Calculated properties

Pd3Te2 (Cmcm); r2SCAN; bulk modulus B 115 GPa
CsCuGeTe3 (C2221); r2SCAN+rVV10; net spin moment 0.0 μ_B/atom
CaAs2O6 (P63/mcm); r2SCAN; calculated density 4.57 g/cm^3; signed distance to the hull of all other phases (positive above) 6 meV atom⁻¹; E_coh 4.69 eV/atom
Hf3Al4C6 (R-3m); r2SCAN; computed bandgap energy 0.0 eV
Th2AsI2 (R-3m); LDA; mean atomic volume 32 A^3/atom
V2SiO4 (Pnma); r2SCAN+U; calculated density 4.16 g/cm^3; signed distance to the hull of all other phases (positive above) 27 meV atom⁻¹
Ba2SrNi3O9 (R-3c); r2SCAN+U+rVV10; bulk modulus B 122 GPa
Sc2GeSe4 (R-3m); r2SCAN; heat of formation -1.4 eV/atom
ZnCN2 (I-42d); DD-r2SCANH with spin-orbit coupling; computed bandgap energy 6.1 eV; vs experimental value: band gap = 4.32 eV (indirect gap)
B3 zinc oxide; r2SCAN, Reuss's bound at 300 K; BR (300 K, r2SCAN) 146.0 GPa; vs experimental value: ZnO (wurtzite (B4), P63mc): bulk modulus = 144 GPa (ultrasonic pulse technique)
ErCoGe (P-62m), double counting: fixed, bands: r2scan, kelvin: 600; r2SCAN+DMFT at 600 K with a fixed double counting, paramagnetic, with an assumed rate for phonons (remark: with mostly assumed scattering); ρ_DMFT(600 K) 109 uOhm cm
nickel niobate (P42/n); r2SCAN+U, with HSE06's ε∞; static dielectric constant κ 29; vs experimental value: NiNb2O6 (Pbcn): static permittivity = 21 (ceramic, at 6.5 GHz)
Ga3Al5O12 (Cm); HSE06; computed direct band gap 5.40 eV; computed band gap with SOC 5.39 eV; calculated density 4.58 g/cm^3; signed distance to the hull of all other phases (positive above) 8 meV atom⁻¹
Li3Sr3La5O12 (Pm); HSE06; computed bandgap energy 4.4 eV
MgAl10N2O19 (C2/m); r2SCAN+rVV10; heat of formation -2.7 eV/atom
alphaII-vanadyl phosphate, carriers: holes; PBEsol, with HSE06's band energies; hole density-of-states effective mass (HSE06 bands) 18.22 mₑ